{"formula": "Ta2NbN3", "sg": "Cm, monoclinic", "xc": "DFT (PBEsol)", "electronic density of states near the Fermi level (within about 0.2 eV) [states/eV per atom]": 0.056}
{"formula": "Ge4NF4Cl", "case": "2D sheet", "xc": "DFT (LDA)", "calculated energy band gap [eV]": 2.91}
{"formula": "Cr3B4", "sg": "Immm, orthorhombic", "case": "+2% (001) biaxial strain", "xc": "DFT (LDA)", "electronic density of states near the Fermi level (within about 0.2 eV) [states/eV per atom]": 0.684, "strain-induced change in total energy [meV per atom]": 12.98, "average in-plane stress (tensile positive) [GPa]": 13.00}
{"formula": "Co2PBr", "sg": "P-6m2, hexagonal", "case": "-0.5% (0001) biaxial strain", "xc": "DFT (PBE)", "remark": "doubtful", "electronic density of states near the Fermi level (within about 0.2 eV) [states/eV per atom]": 0.480}
{"formula": "LaAsP2", "sg": "C2/m, monoclinic", "xc": "DFT (PBEsol)", "electronic density of states near the Fermi level (within about 0.2 eV) [states/eV per atom]": 0.380}
{"formula": "Cd4SSeTe2", "sg": "Pm", "xc": "DFT (r2SCAN)", "remark": "doubtful: it includes the strain energy of another functional's geometry", "formation energy from the elements [eV/atom]": -0.63}
{"formula": "In2GaSb3", "sg": "I-4m2, tetragonal", "xc": "DFT (PBEsol)", "cell volume per atom [Å3/atom]": 32.6}
{"formula": "ringwoodite (Mg2SiO4)", "xc": "WC", "remark": "without LO-TO splitting", "maximum zone-center phonon frequency (no LO-TO splitting) [cm⁻¹]": 792, "observed": "highest zone-centre phonon 837 cm⁻¹ (spinel, powder, micro-Raman)"}